Computed values

Crystal & Symmetry & System & Theory & Result & experimental value \\
\hline
Li2GeO3 & Cmc21 & aluminum replacing germanium (Al_Ge), 1 of 6 replaced & r2SCAN+rVV10 & calculated maximum bandgap in the neighbourhood of the Fermi energy 3.904 eV; calculated energy gap between occupied and unoccupied states 0.604 eV & undoped Li2GeO3 (Cmc21): optical gap = 6.0 eV \\
Zr2Nb3SiCN3 & Cm & neutral Nb vacancy (6-fold site), 30-atom cell, from the pure elements & PET-OMat-S (machine-learned potential) & defect formation energy 1.90 eV & - \\